When BaPtTe (space group I41md) is calculated with SCAN+rVV10, the cell volume per atom is 28.2 Å³ per atom.
We ran mBEEF on SnPdSb<sub>2</sub> (space group Cmmm, No. 65) and found that its cell volume per atom is 24.0 Å³ per atom.
We ran AM05 on copper disulfide (space group Pnnm, No. 58) and found that its cell volume per atom is 15.8 Å³ per atom. Experimentally, CuS2 (P21) has a volume of 15.46 Å³/atom (293 K, diffraction).
We ran DFT-LDA on InGa3Al2N6 (space group Pmm2) and found that its cell volume per atom is 11.4 Å³ per atom.
When La2Ir2Ni (space group C2/m) is calculated with DFT (PBEsol), the cell volume per atom is 20.4 Å³ per atom.
When GaAcF<sub>6</sub> (space group R-3m, No. 166) (pressurized to 8 GPa) is calculated with CHGNet 0.3.0 (machine-learned potential), the cell volume per atom is 12.3 Å³ per atom.
When Ag<sub>3</sub>Cu<sub>2</sub>La (space group P6/mmm, No. 191) is calculated with SevenNet-l3i5 (machine-learned potential), the cell volume per atom is 19.6 Å³ per atom.
We ran r2SCAN+SOC on Pt<sub>2</sub>Ta (space group I4/mmm, No. 139) and found that its cell volume per atom is 16.1 Å³ per atom. In the lab, Pt2Ta (Cmcm) shows a volume of 15.90 Å³/atom (diffraction).
We ran DFT-LDA on BaZrP2O8 (space group P-3m1) and found that its cell volume per atom is 14.4 Å³ per atom.
When PdFeSc<sub>2</sub> (space group P4/mmm, No. 123) is calculated with HSE06 hybrid DFT, the cell volume per atom is 16.4 Å³ per atom.
When PtMgH<sub>4</sub> (space group Immm, No. 71) is calculated with OFR2, the cell volume per atom is 9.8 Å³ per atom.
When zinc blende boron nitride (+1.2% uniaxial deformation along [001]) is calculated with r2SCAN meta-GGA, the cell volume per atom is 5.9 Å³ per atom. Experiment gives unstrained BN (F-43m) a volume of 5.91 Å³/atom (diffraction).
When Zn<sub>3</sub>Hg<sub>2</sub>STe<sub>4</sub> (space group R3m, No. 160) is calculated with r2SCAN+rVV10, the cell volume per atom is 28.8 Å³ per atom.
When ZnSr<sub>2</sub>O<sub>2</sub>Br<sub>2</sub> (space group C2/m, No. 12) is calculated with MACE-MPA-0 (machine-learned potential), the cell volume per atom is 22.4 Å³ per atom.
When AgCu (space group Fd-3m, No. 227) is calculated with PET-OMAD-S (machine-learned potential), the cell volume per atom is 14.2 Å³ per atom.
When ZrPb2 (space group P21/m) is calculated with PET-OMAD-S (machine-learned potential), the cell volume per atom is 24.7 Å³ per atom.
We ran DFT-LDA on CuAuAgPSe<sub>4</sub> (space group I-4, No. 82) and found that its cell volume per atom is 22.0 Å³ per atom.
We ran DFT (PBEsol) on Zn<sub>2</sub>ZrY (space group Fm-3m, No. 225) and found that its cell volume per atom is 19.7 Å³ per atom.
We ran r2SCAN meta-GGA on β-beryllia (+1.2% isotropic strain within the (100) plane) and found that its cell volume per atom is 7.3 Å³ per atom. In experiments on unstrained BeO (P42/mnm), the volume is 6.97 Å³/atom (diffraction).
When OsNi5 (space group Cmmm) is calculated with r2SCAN meta-GGA, the cell volume per atom is 11.0 Å³ per atom.
We ran MS1 on PdCu<sub>2</sub>Ti (space group P4/mmm, No. 123) and found that its cell volume per atom is 13.6 Å³ per atom.
We ran rMS-RPBEl on V<sub>3</sub>N (space group P6<sub>3</sub>22, No. 182) and found that its cell volume per atom is 11.4 Å³ per atom.
We ran r2SCAN+rVV10 on Pt<sub>4</sub>HfS<sub>10</sub> (space group C2/m, No. 12) and found that its cell volume per atom is 20.0 Å³ per atom.
When ε-titanium monoxide (-1.6% isotropic strain within the (10-10) plane) is calculated with GFN1-xTB (tight binding), the cell volume per atom is 9.9 Å³ per atom. As measured, unstrained TiO (Fm-3m) has a volume of 9.89 Å³/atom (diffraction).